Calculations on MgNi3F8 (R-3m) with vdW-DF yield a computed E_gap of 1.48 eV.
Calculations on RbClF (I4/mmm) with HSE06 yield a computed E_gap of 4.87 eV.
Calculations on YRu4As10P2 (P1) with r²SCAN yield a computed E_gap of 0.00 eV.
With HSEsol, we obtain for the (11-20) surface of Sc2SbS (R3m) (3.7 Å film) a computed E_gap of 0.00 eV.
With GGA-PBEsol, we obtain for the (001) CsAlTe2 surface (C2/c) (11.9 Å slab) a computed E_gap of 2.12 eV.
Calculations on the (101) RuIrCu surface (P4/nmm) (10.4 Å slab) with HSE06 yield a computed E_gap of 0.00 eV.
With HSE06, we obtain for Hf3Ti3Ge2Si (P-62m) a computed E_gap of 0.00 eV.
Calculations on barium disilicide (BaSi2) (P4332) with r²SCAN yield a computed E_gap of 0.18 eV. Experiment gives BaSi2 (orthorhombic BaSi2 type, Pnma) a band gap of 1.3 eV (300 K, indirect).
With HSE06, we obtain for the (11-20) surface of Ge5SSe3Te (R3m) (5.9 Å film) a computed E_gap of 1.27 eV.
Calculations on In3S (R-3m) with GGA-PBEsol yield a computed E_gap of 0.00 eV.
Calculations on the (10-10) beta-strontium cyanamide surface (R-3m) (5.7 Å slab) with HISS yield a computed E_gap of 2.07 eV.
Calculations on wolframite-type MgMoO4 (P2/c) with r²SCAN yield a computed E_gap of 2.88 eV. Experiment gives MgMoO4 (C2/m) an optical gap of 4.97 eV (the energy at which the edge's Urbach tails converge, from 100 to 500 K, by optical absorption, on a single crystal).
Calculations on the (110) surface of La8AuZn2 (C2/m) (10.0 Å film) with r²SCAN yield a computed E_gap of 0.00 eV.
With HISS, we obtain for Ti4IrCo (P4/mmm) a computed E_gap of 0.00 eV.
With HSE06+D3(BJ), we obtain for a two-dimensional crystal of AsSeCl (P63mc) (2-layer stack) a computed E_gap of 0.98 eV.
Calculations on Ga2AlPAs2 (Imm2) with GGA-PBEsol yield a computed E_gap of 1.27 eV.
Calculations on Lu3ScNb4Si4 (I4mm) with r²SCAN yield a computed E_gap of 0.00 eV.
Calculations on Fe2Pd6Au (Fmmm) with HSE06 yield a computed E_gap of 0.00 eV.
Calculations on the (001) surface of Co4GaSe8 (F-43m) (10.0 Å film) with vdW-DF3-opt1 yield a computed E_gap of 0.00 eV.
With optB88-vdW, we obtain for the (110) WRu2Zn surface (P4/mmm) (4.3 Å slab) a computed E_gap of 0.00 eV.
Calculations on the (100) Lu2Au2In surface (P4/mbm) (3.9 Å slab) with HSE06 yield a computed E_gap of 0.00 eV.
With HISS, we obtain for a slab model of the (010) surface of CrIrNi (roughly 8 angstroms thick, using the ordered phase's crystallographic axes, outermost chromium atoms replaced by vanadium) a computed E_gap of 0.00 eV.
With HSE06, we obtain for the (110) ScAuCuGa surface (F-43m) (8.9 Å slab) a computed E_gap of 0.00 eV.
With HSE06, we obtain for the (001) surface of Mg5YAg6 (P2/m) (21.3 Å film) a computed E_gap of 0.00 eV.
Calculations on the (001) Sr2Ag surface (Pnma) (11.1 Å slab) with r²SCAN yield a computed E_gap of 0.00 eV.
With HSE06, we obtain for a slab model of the (100) surface of KNa2VSe4 (roughly 11 angstroms thick, using the ordered phase's crystallographic axes, outermost selenium atoms replaced by tellurium) a computed E_gap of 1.50 eV.
Calculations on Ba2Mn2CoNiP4 (C222) with r2SCAN+rVV10 yield a computed E_gap of 0.00 eV.
Calculations on the (11-20) RbK3Na2As2 surface (P3m1) (8.0 Å slab) with HLE16 yield a computed E_gap of 0.40 eV.
Calculations on the (110) CrRuIrGa surface (F-43m) (6.3 Å slab) with BEEF-vdW (remark: not the ground state) yield a computed E_gap of 0.00 eV.
Calculations on the (110) Sc5PtAu4 surface (P4/mmm) (4.7 Å slab) with r²SCAN yield a computed E_gap of 0.00 eV.
Calculations on BaN3Cl (P21/m) with HSE06 yield a computed E_gap of 5.42 eV.
With r²SCAN, we obtain for ZrRh5Al4 (P4/mmm) a computed E_gap of 0.00 eV.